First-principles data

Crystal; Symmetry; System; measured; Theory; V/N [Å^3/atom]
cubic zirconium nitride; -; uniaxially strained by +1.2% along [001]; unstrained ZrN (Fm-3m): volume 11.99 Å³/atom (diffraction); PET-OMat-S (machine-learned potential); 12.2
Hg3Sb2Br2; P-1; -; -; r2SCAN+D3(BJ); 34.3
strontium sulfate; #141; -; SrSO4 (Pnma): volume 12.83 Å³/atom (diffraction); PBEsol; 13.9
Y6C2NO3; #12; -; -; PBEsol; 14.5
niobium ditelluride; #160; -; NbTe2 (C2/m): volume 26.20 Å³/atom (diffraction); optB88-vdW; 28.6
CdMgTe2; Pmm2; -; -; r2SCAN+rVV10; 34.0
barium disilicide; #191; uniaxially strained by -0.5% along [11-20]; unstrained BaSi2 (P6/mmm): volume 26.87 Å³/atom (diffraction); LDA; 23.8
Ti5Si; #155; -; -; optB88-vdW; 16.3
α-cristobalite SiO2; P41212; +1% biaxial strain in the (110) plane; unstrained SiO2 (P41212): volume 14.27 Å³/atom (296 K, diffraction); non-SCC DFTB (tight binding); 13.8
anatase titanium dioxide; #141; uniaxially strained by +1.5% along [110]; unstrained TiO2 (I41/amd): volume 11.37 Å³/atom (298 K, diffraction); PET-MAD-S 1.6 (machine-learned potential); 11.4
VSnS2Se2; #164; -; -; LDA; 20.1
TaRhNi4; #216; -; -; HSE06; 11.8
BaAu2Ga2; #139; uniaxially strained by +0.75% along [001]; -; LDA; 22.0
Cs2H4AsP; #44; -; -; PBEsol; 21.4
lithium peroxide; #187; -; LiO (P63/mmc): volume 8.47 Å³/atom (diffraction); WC; 8.4
Sn2PtWS3Se5; #6; -; -; optPBE-vdW; 24.8